With LDA, we obtain for ZnSnS2 [P-6m2] (at 1.5 GPa) a calculated minimum direct energy gap of 0.190 eV. With r2SCAN+rVV10, we obtain for orthorhombic Mg3ZnO4 [Pmmm] (+2.25% shear strain between [001] and [100]) a calculated minimum direct energy gap of 3.987 eV. Calculations on cubic silver monoiodide [F-43m] (+3% biaxial strain in the (001) plane, other dimensions held) with PBE+SOC yield a calculated minimum direct energy gap of 1.107 eV. In the lab, unstrained AgI (zincblende, F-43m) shows a band gap of 2.8 eV. With HSE03, we obtain for rutile-type manganous fluoride a calculated minimum direct energy gap of 4.628 eV and a largest single-site spin moment (m_max) of 4.631 μB. As measured, MnF2 (P42/mnm) has a band gap of 9.0 eV (rutile) and an ordered moment of 5 μB (rutile, for Mn). With PBE, we obtain for trigonal Ge2As2Te5 [P-3m1] a calculated minimum direct energy gap of 0.375 eV. Calculations on cubic ZnHF [F-43m] with PBEsol yield a calculated minimum direct energy gap of 1.854 eV. With HSE06@PBE, we obtain for monoclinic tetrachlorostannane [P2/c] (+0.8% biaxial strain in the (001) plane) a calculated minimum direct energy gap of 3.766 eV. Calculations on NaInI2O6 [Pc] (+0.75% biaxial strain in the (001) plane) with HSE06@PBE yield a calculated minimum direct energy gap of 1.976 eV. Calculations on rhombohedral In2AlGaO6 [R-3] (at 15 GPa) with PBE yield a calculated minimum direct energy gap of 2.149 eV. With HSE06, we obtain for trigonal In2SeS [P3m1] a calculated minimum direct energy gap of 1.331 eV. Calculations on tetragonal ZrHfS4 [P-4m2] with PBE yield a calculated minimum direct energy gap of 0.910 eV. With HSE06@PBE, we obtain for trigonal InBN2 [P3m1] a calculated minimum direct energy gap of 1.282 eV. With PBE0, we obtain for CdZn2S3 [P3m1] (-1.2% biaxial strain in the (0001) plane) a calculated minimum direct energy gap of 3.113 eV. Calculations on tetragonal lead zirconate titanate 50/50 [P4mm] with HSE06 yield a calculated minimum direct energy gap of 4.033 eV. Calculations on tetragonal silver mercuric iodide (+1.2% biaxial strain in the (001) plane) with PBEsol yield a calculated minimum direct energy gap of 1.107 eV. Measurements on Ag2HgI4 (I-4) find a band gap of 2.45 eV (nanostructure, diffuse reflectance). With PBEsol, we obtain for trigonal MgCdZn2O4 [P3m1] (at 16 GPa) a calculated minimum direct energy gap of 0.590 eV.